Simulation summary

With DD-r²SCANH, we obtain for SrBiS2Cl [C2/m, #12] a calculated band gap of 3.24 eV.
Calculations on Na3EuBi2S6 [C2/m] with HSE06 (remark: doubtful) yield a calculated band gap of 0.75 eV.
Calculations on MgCdTe2 [Pmn21] with HSE06 yield a calculated band gap of 2.30 eV.
Calculations on ZnAl2GeO6 [R3, #146] (on the lattice of ZnAl2SnO6) with BLYP yield a calculated band gap of 2.54 eV.
With WC, we obtain for CaPd2P4 [I4/mmm, #139] (on the lattice of BaPd2P4) a calculated band gap of 0.00 eV.
Calculations on SnHg4Se4Te [R3m, #160] with HISS yield a calculated band gap of 0.00 eV.
With r²SCAN-L, we obtain for Lu3AlC [Pm-3m] (on the lattice of Y3AlC) a calculated band gap of 0.00 eV.
With DD-RSH-CAM, we obtain for BeZnS2 [R3m, #160] (+1.6% biaxial strain in the (0001) plane, other dimensions held) a calculated band gap of 4.56 eV.
Calculations on BAl2N3 [Cc, #9] with HISS yield a calculated band gap of 4.93 eV.
With SCAN, we obtain for SrNi2As2 [I4/mmm, #139] a calculated band gap of 0.00 eV. As measured, it has a band gap of 0 eV (a metal, no gap).
With r²SCANh, we obtain for Na3BrI2 [I4/mmm, #139] a calculated band gap of 5.01 eV.
Calculations on La3YC8 [Immm, #71] with r²SCAN yield a calculated band gap of 0.00 eV.